Within PBEsol+D3(BJ), CeB$_6$ (No. 221) (+0.5% uniaxial strain along [111]) is found to have a V/N of 9.6 Å3/atom. As measured, unstrained CeB6 (Pm-3m) has a volume of 10.11 Å³/atom (100 K, diffraction).
Within DFT-PBE, Sn$_2$Ge$_7$Pb$_3$ (No. 156) is found to have a V/N of 30.5 Å3/atom.
Within DFT-PBEsol, spinel FeNi$_2$S$_4$ (-1.5% biaxial strain in the (110) plane, other dimensions held) is found to have a DOS near E$_F$ (about ±0.4 eV) of 0.512 states/eV per atom, a ΔE vs. the undeformed cell of 7.022 meV atom⁻¹ and an average in-plane stress (σ$_{xx}$ + σ$_{yy}$)/2 (tensile > 0) of -5.244 GPa.
Within DFT-PBEsol, ScYO$_3$ (No. 167) is found to have a V/N of 13.8 Å3/atom.
RuFe$_2$Pt (No. 123) (on the lattice of RuFe2Ni) was studied in DFT-PBE, where its ⟨d$_{NN}$⟩ equals 2.506 angstrom and its mean distance d$_{avg}$ of the 14 nearest atoms from the Pt site equals 2.710 angstrom.
Li$_8$HfO$_6$ (No. 148) (+1% uniaxial strain along [0001]) was studied in DFT-PBE, where its m$_e$* equals 1.56 m0.
Within DFT-PBEsol, GaAlO$_3$ (No. 4) is found to have a calculated smallest direct gap of 3.305 eV. Measurements on GaAlO3 (alloy, R-3c) find a band gap of 6.45 eV (film, XPS energy-loss onset).
Within DFT-PBEsol, HfVS$_4$ (No. 115) is found to have a magnetization M of 0.17 μB per atom.
SnMoSe$_4$ (No. 10) was studied in r2SCAN+rVV10, where its mean first-shell distance at the Se site equals 2.603 angstrom.
ZrTi$_2$VSi$_8$ (No. 25) was studied in DFT-PBEsol, where its DOS near E$_F$ (about ±0.4 eV) equals 0.416 states/eV per atom.
Within DFT-PBEsol, Zn$_2$SnO$_4$ (No. 55) is found to have a V/N of 11.6 Å3/atom.
ordered Si$_{0.5}$Ge$_{0.25}$Sn$_{0.25}$ (No. 25) (+1.5% shear strain between [100] and [001]) was studied in GFN1-xTB (tight binding) (remark: without LO-TO splitting), where its highest optical phonon frequency at Γ equals 458 1/cm.
Within DFT-PBEsol, Hg4SeTe3 (P-4m2) is found to have a ΔH$_f$ of -0.15 eV per atom.
Within DFT-PBE, Cs$_3$BrI$_2$ (No. 139) (-2.25% biaxial strain in the (001) plane) is found to have a calculated smallest direct gap of 4.040 eV.
Within DFT (LDA), Na$_3$Bi$_2$ (No. 15) is found to have a V/N of 28.4 Å3/atom.
Within DFT (r2SCAN), Cu$_2$O (No. 224) (-0.75% uniaxial strain along [001]) is found to have a calculated smallest direct gap of 0.655 eV. When unstrained Cu2O (Pn-3m) is measured, the band gap is 2.1 eV (direct).
Within DFT-PBEsol, NaZnAs (No. 129) (+1.5% biaxial strain in the (001) plane) is found to have a ΔE vs. the undeformed cell of 2.325 meV atom⁻¹ and an average in-plane stress (σ$_{xx}$ + σ$_{yy}$)/2 (tensile > 0) of 1.402 GPa.
Within DFT-PBE, PtAl2 (I4/mmm) (-3% biaxial strain in the (001) plane) is found to have a lowest q = 0 optical phonon frequency ν$_{opt}$ (minus sign if imaginary) of 179.2 1/cm.
ordered WS$_{1.5}$Se$_{0.5}$ (No. 156) was studied in PBE+D3(BJ), where its V/N equals 18.0 Å3/atom.
Within PET-MAD-S 1.6 (machine-learned potential), ordered Ga$_{0.6}$Al$_{0.4}$As$_{0.8}$Sb$_{0.2}$ (No. 160) (+0.8% biaxial strain in the (0001) plane) is found to have a ΔE vs. the undeformed cell of 1.267 meV atom⁻¹ and an average in-plane stress (σ$_{xx}$ + σ$_{yy}$)/2 (tensile > 0) of 1.054 GPa.
TiSnSe$_4$ (No. 10) (-3% biaxial strain in the (100) plane) was studied in r2SCAN+D3(BJ), where its DOS near E$_F$ (about ±0.2 eV) equals 0.200 states/eV per atom, its ΔE vs. the undeformed cell equals 15.63 meV atom⁻¹ and its average in-plane stress (σ$_{xx}$ + σ$_{yy}$)/2 (tensile > 0) equals -3.693 GPa.
TiWCS (No. 187) was studied in PET-OMat-S (machine-learned potential) (remark: without LO-TO splitting), where its highest optical phonon frequency at Γ equals 666 1/cm.
Within DFT-PBE, cubic perovskite TlMnF$_3$ (+0.75% uniaxial strain along [001]) is found to have a magnetization M of 0.00 μB per atom.
Within DFT-PBEsol, Hf3Zr3O2 (C2) is found to have a maximum first-shell bond length around oxygen of 2.262 angstrom.
Within DFT-PBEsol, LuTaO4 (P-4m2) (at 4 GPa) is found to have a V/N of 10.6 Å3/atom. Measurements on LuTaO4 (P2/c) at ambient pressure find a volume of 11.92 Å³/atom (diffraction).
SiIrGe (No. 194) was studied in PET-MAD-S 1.6 (machine-learned potential), where its lowest q = 0 optical phonon frequency ν$_{opt}$ (minus sign if imaginary) equals -141.7 1/cm.
Within DFT-PBE, Ta$_2$NbCrN$_4$ (No. 156) (+2.4% biaxial strain in the (0001) plane) (remark: doubtful) is found to have an ε$_{zz}$ (z normal to the (0001) plane) of -2.563 %.
Within SevenNet-l3i5 (machine-learned potential), MnFeCo$_6$ (No. 123) is found to have a ΔH$_f$ of 0.01 eV per atom.
Within rev-vdW-DF2, NbW$_3$Se$_5$Te$_3$ (No. 8) (+3% biaxial strain in the (100) plane, other dimensions held) (remark: doubtful) is found to have a DOS near E$_F$ (about ±0.4 eV) of 0.299 states/eV per atom.
Li$_3$LaPAs (No. 156) was studied in SevenNet-0 (machine-learned potential), where its ΔH$_f$ equals -1.02 eV per atom.
Within DFT-PBEsol, 15R-ZnS (at 9 GPa) is found to have a lattice parameter a of 3.668 angstrom, a lattice constant c of 45.09 angstrom, a ρ of 4.620 g/cc, a ⟨d$_{NN}$⟩ of 2.248 angstrom, a shortest center-to-vertex distance in the S coordination polyhedron of 2.246 angstrom and a maximum first-shell bond length around sulfur of 2.252 angstrom. Experimentally, ZnS (15R, R3m) at ambient pressure has a = 3.82, c = 46.8 Å (hexagonal axes). Experimentally, ZnS (phase not stated) at ambient pressure has a density of 4.087 g/cm³ (298 K).
Within PET-MAD-S 1.6 (machine-learned potential), rock-salt SrS (No. 225) (remark: without LO-TO splitting) is found to have a highest optical phonon frequency at Γ of 188 1/cm. As measured, it has a zone-centre TO phonon of 194 cm⁻¹ (NaCl type).